Calculated properties

GW (G0W0@PBE) gives cuprite cuprous oxide (+2.4% biaxial strain parallel to (001), zero out-of-plane strain) a calculated smallest valence-to-conduction band gap at the same k-point of 1.251 eV. When unstrained Cu2O (Pn-3m) is measured, the band gap is 2.2 eV (0 K).
PBEsol+D3(BJ)+SOC gives a 2D sheet of indium monoselenide a calculated smallest valence-to-conduction band gap at the same k-point of 1.979 eV.
PBE+D3 gives Ga<sub>4</sub>AlN<sub>5</sub> (R3m) (+3.38% [1-100]/[0001] shear strain) a calculated smallest valence-to-conduction band gap at the same k-point of 2.028 eV. In experiments on Al0.2Ga0.8N (alloy, P63mc), the band gap is 3.81 eV (film, photoluminescence peak).
GGA-PBE gives Al<sub>4</sub>AsSb<sub>3</sub> (Cm) ((010)-plane biaxial strain: +1.5%) a calculated smallest valence-to-conduction band gap at the same k-point of 0.610 eV.
GW (G0W0@PBEsol) gives InAlN<sub>2</sub> (R3m) a calculated smallest valence-to-conduction band gap at the same k-point of 1.581 eV. Experimentally, Al0.5In0.5N (alloy, wurtzite, P63mc) has an optical gap of 2.56 eV (film, sputtered on sapphire, degenerate n-type 10^20-10^21 cm-3, Burstein-Moss shifted).
PBE0@PBE predicts that Cd2ZnTe3 (Cmc21) (+1% biaxial strain in the (010) plane) has a calculated smallest valence-to-conduction band gap at the same k-point of 2.206 eV.
GGA-PBE gives AsInS2Te (Imm2) (on the lattice of SbInS2Te) a calculated smallest valence-to-conduction band gap at the same k-point of 0.372 eV.
PBE0@PBE predicts that InAlS3 (R3c) (+2% biaxial strain in the (0001) plane) has a calculated smallest valence-to-conduction band gap at the same k-point of 3.235 eV.
LAK predicts that barium chloride (P-62m) (ε_[11-20] = -1%, uniaxial) has a calculated smallest valence-to-conduction band gap at the same k-point of 5.166 eV.
r²SCAN gives CaTe (P63/mmc) a calculated smallest valence-to-conduction band gap at the same k-point of 2.932 eV.
HSE06@PBE gives GaAl<sub>3</sub>B<sub>2</sub>P<sub>6</sub> (Cm) a calculated smallest valence-to-conduction band gap at the same k-point of 1.449 eV.
PBE+D3(BJ) predicts that SrBiS<sub>2</sub>F (P4/nmm) has a calculated smallest valence-to-conduction band gap at the same k-point of 0.861 eV. In experiments on it, the optical gap is 1.07 eV (at an unstated temperature, by optical absorption, on a powder).
GGA-PBE predicts that Cs<sub>2</sub>Au<sub>2</sub>Br<sub>5</sub>Cl (Fmm2) ((001)-plane biaxial strain: +1.5%) has a calculated smallest valence-to-conduction band gap at the same k-point of 0.911 eV.
GGA-PBE predicts that AgAlO₈Pt₃ (R3m) ((0001)-plane biaxial strain: +2%) has a calculated smallest valence-to-conduction band gap at the same k-point of 1.164 eV.
GGA-PBEsol gives B1 potassium hydride a calculated smallest valence-to-conduction band gap at the same k-point of 3.249 eV.
GW (G0W0@PBE) predicts that In<sub>2</sub>AlN<sub>3</sub> (P-3m1) has a calculated smallest valence-to-conduction band gap at the same k-point of 1.565 eV.